formula, space group, case, experimental value, method, remark, result
tetragonal Br₅In₂K₃, "I4/mmm, tetragonal", -, -, DFT (r2SCAN), -, volume 36.2 Å³/atom
beta-V2O5, P21/m, +1.2% uniaxial strain along [100], unstrained V2O5 (Pmmn): volume = 12.65 Å³/atom (diffraction), HSE06+D3(BJ), -, volume 11.2 Å³/atom
hexagonal CaP, "P6̄m2, hexagonal", -, -, hybrid DFT (HSE06), -, calculated VBM–CBM gap 1.00 eV
RaSnF6, R-3, at 3 GPa, -, hybrid DFT (HSE06), -, calculated VBM–CBM gap 7.78 eV
tetragonal Cu₂Ge₄TaTi, "P4mm, tetragonal", -, -, DFT-PBEsol, -, volume 14.7 Å³/atom
tetragonal ordered CsLiS₀.₅Se₀.₅, "P4mm, tetragonal", -, -, HSE06+BSE, -, binding energy of the lowest zero-momentum exciton 0.459 eV; optical gap (lowest bright exciton) 2.957 eV; real part of the complex refractive index at 589 nm with excitonic effects 2.254
Sc2IrAg, Fm-3m, on the lattice of Sc2IrCu, -, PBEsol+SOC, -, calculated VBM–CBM gap 0.00 eV
orthorhombic ordered LaCo₂Sb₀.₅As₁.₅, "Amm2, orthorhombic", -, -, DFT (r2SCAN), -, volume 18.0 Å³/atom
orthorhombic ordered Mg₀.₇₅Hg₀.₂₅O, "Pmm2, orthorhombic", -, -, DFT-PBEsol, -, volume 12.7 Å³/atom
monoclinic Ga₃HfO₃Zr₅, "Cm, monoclinic", -, -, DFT (r2SCAN), -, volume 15.8 Å³/atom
hexagonal C₆NbTa₅, "P6̄2m, hexagonal", -, -, DFT (r2SCAN), -, "near-Fermi-level density of states (DOS, window half-width ≈ 0.4 eV) 0.507 states/eV per atom; frequency of the highest optical mode at Γ in the computed cell 824.7 cm-1"
NiAs-type NbS, -, under biaxial strain of -1.5% in the (101̄0) plane, -, HISS, -, calculated VBM–CBM gap 0.00 eV
CuAlSe2, P3m1, -, CuAlSe2 (I-42d): volume = 21.54 Å³/atom (diffraction), DFT-PBEsol, -, volume 21.5 Å³/atom
trigonal Al₂LaSi₂, "P3̄m1, trigonal", "+3% equibiaxial strain in (0001), other strain components zero", -, PET-MAD-S 1.6 (machine-learned potential), -, total energy per atom referenced to zero strain 19.84 meV per atom; mean in-plane stress σ_∥ (positive = tensile) 4.524 GPa
trigonal CaMg₇O₈, "P3m1, trigonal", -, -, DFT (r2SCAN), -, B_0 110 GPa
orthorhombic O₄Zn₂Zr, "Imma, orthorhombic", -, -, SevenNet-l3i5+D3(BJ) (machine-learned potential), without LO-TO splitting, highest phonon wavenumber at q = 0 (without LO–TO splitting) 641 cm-1
tetragonal Al₂IrNb, "P4/mmm, tetragonal", -, -, DFT (r2SCAN), -, formation energy -0.73 eV per atom
rhombohedral Al₄As₄MgSe, "R3m, rhombohedral", using the CdAl₄As₄Se cell parameters, -, DFT-PBEsol, -, calculated E_g (direct) 1.499 eV
orthorhombic ordered Cs₀.₅Rb₀.₅LiZnO₂, "C222, orthorhombic", -, -, r²SCAN+D3(BJ)-ATM, -, lowest zone-center optical phonon frequency (negative if imaginary) 54.05 cm-1; mean electronic dielectric constant ε_∞ 3.424; n_∞ (orientational average) 1.851
cubic NbSnTi₂, "Fm3̄m, cubic", -, -, DFT-PBEsol, -, volume 17.3 Å³/atom
trigonal Ga₃Ge₂O₁₄SbSr₃, "P321, trigonal", under biaxial strain of -1.5% in the (0001) plane, -, DD-RSH-CAM, -, calculated E_g (direct) 7.314 eV
CdSiO3, R-3, -, -, DFT-PBEsol, without LO-TO splitting, highest phonon wavenumber at q = 0 (without LO–TO splitting) 758 cm-1
SrLaN4, C2, -, -, DFT-PBEsol, -, bulk resistivity at room temperature 19.1 μΩ cm
tetragonal ordered Mg₀.₅Cd₀.₅S, "I4₁/amd, tetragonal", -, -, DFT-PBEsol, -, formation energy -1.00 eV per atom